r²SCAN predicts that NiPd2Sn4 (Cm, No. 8) (-4.5% biaxial strain in the (010) plane, other dimensions held) has a DOS near E_F (about ±0.2 eV) of 0.334 states/eV per atom, a ΔE vs. the undeformed cell of 70.15 meV per atom and a mean in-plane stress σ_∥ (positive = tensile) of -14.45 GPa.
r²SCAN gives GaPbBi2 (Fm-3m, No. 225) a mean atomic volume of 29 A^3/atom.
HSE06 predicts that Co2NiGa (P4/mmm, No. 123) has a computed band-gap energy of 0.0 eV.
r²SCAN predicts that Ni7AlGe2 (I4/mmm, No. 139) (-0.75% biaxial strain in the (001) plane) has a strain perpendicular to the (001) plane of 1.071 %.
r²SCAN gives TiFeCoIn (F-43m, No. 216) a lowest Γ-point phonon frequency excluding acoustic modes (imaginary reported as negative) of 232.0 cm^-1.
r²SCAN predicts that NiBi2O6 (P4_2/mnm, No. 136) (spins ferromagnetic) has a DOS near E_F (about ±0.4 eV) of 0.320 states/eV per atom, a spin polarization ratio near the Fermi energy of -3.87 % and a maximum site-projected spin moment of 1.597 Bohr magnetons.
MN15 predicts that monoclinic ZrO2 (P21/c) (+4.5% shear strain between [100] and [010]) has a computed band-gap energy of 7.0 eV. Experiment gives unstrained ZrO2 (P21/c) a band gap of 5.5 eV.
PET-OMAD-S (machine-learned potential) predicts that Mg3PtPd8 (R-3m, No. 166) has a formation energy of -0.3 eV per atom.
rVV10 gives C6H11AuCl2S3 (P2_12_12_1, No. 19) (-1% uniaxial strain along [001]) a hole effective mass (harmonic mean over directions) of 4.840 m0, a ΔE vs. the undeformed cell of 0.098 meV per atom and a stress along the uniaxial loading direction (positive for tension) of -0.192 GPa.
HSE06 predicts that Sr2CrF6 (Cmce) has a net magnetization of 0.4 μ_B/atom.
r²SCAN gives SrPtAl (P2_13, No. 198) a DOS near E_F (about ±0.4 eV) of 0.478 states/eV per atom.
r²SCAN predicts that Cs2Rb2HgSb2 (R-3m, No. 166) has a hole effective mass (harmonic mean over directions) of 1.274 m0.
PBEsol gives LaNiNb2O7Br (P4/mmm, No. 123) a DOS near E_F (about ±0.4 eV) of 0.167 states/eV per atom.
vdW-DF-cx gives Sr2TeBr2 (R-3m, No. 166) (remark: without LO-TO splitting) an ω_max(Γ) of 165 cm^-1.
r2SCAN+D3(BJ) predicts that ZnBi2Se4 (R3m) has a theoretical density of 6.531 g/cc, an average distance from each atom to its closest neighbor of 2.696 angstrom, a length of lattice vector a of 4.133 angstrom, a c-axis length of 41.20 angstrom and a mean first-shell distance at the Bi site of 2.884 angstrom.
EAM (force field) gives Fe2Ni7 (P-62m, No. 189) a lowest Γ-point phonon frequency excluding acoustic modes (imaginary reported as negative) of -80.03 cm^-1.
HISS+SOC gives PbTaNO2 (P4mm) a CBM effective mass of 0.38 m0.
HISS gives K2NiCl5 (I4mm) a net magnetization of 0.1 μ_B/atom.
GFN1-xTB (tight binding) predicts that In4GaP4Bi (R3m, No. 160) (-1% biaxial strain in the (0001) plane) has a mean atomic volume of 28 A^3/atom.
DSH gives PbSiO4 (F-43m) a computed band-gap energy of 5.9 eV.
r2SCAN+rVV10+SOC gives Si2H7NS (Cc, No. 9) (remark: doubtful) a hole effective mass (harmonic mean over directions) of 1.782 m0.
r2SCAN+rVV10 predicts that KLiCrO4 (I-4) has a CBM effective mass of 4.27 m0.
HSE06 gives Ca2Ir4InGe3 (P-4m2) (-3.6% uniaxial strain along [001], other dimensions held) a computed band-gap energy of 0.0 eV.
PET-OMat-S+D3(BJ) (machine-learned potential) predicts that CdN4H8Cl2 (C2/m) has a lowest Γ-point phonon frequency excluding acoustic modes (imaginary reported as negative) of 66.79 cm^-1.
GW (G0W0 from r2SCAN) predicts that Mg2Cd8S6TeSe3 (Pm, No. 6) (at 6 GPa) has a computed smallest direct gap of 2.241 eV.
PBEsol predicts that CdMnSSe (Pmm2) (spins ferromagnetic) has a length of lattice vector a of 4.141 angstrom, a b of 4.144 angstrom, a c-axis length of 11.45 angstrom, a theoretical density of 4.706 g/cc and an average distance from each atom to its closest neighbor of 2.492 angstrom.
rigid-ion Morse (force field) predicts that Sr2Ti3O8 (C2/m, No. 12) (remark: without LO-TO splitting) has an ω_max(Γ) of 791 cm^-1.
r²SCAN gives LaZr2Pb (Cmcm, No. 63) (on the lattice of LaZr2Sn) a computed band-gap energy of 0.0 eV.
PET-MAD-S 1.6 (machine-learned potential) gives BeZn3Se4 (I-42m) an incompressibility of 64 GPa.
r²SCAN gives BaAl2Zr2O8 (P-3, No. 147) an incompressibility of 72 GPa.
BLYP predicts that CaPdSn4 (Cmcm) has a DOS near E_F (about ±0.4 eV) of 0.450 states/eV per atom.
PBEsol+SOC gives RbCrSe2 (R-3m, No. 166) (spins parallel) a maximum site-projected spin moment of 2.998 Bohr magnetons and a max. abs. orbital moment on a single atom of 0.002 Bohr magnetons.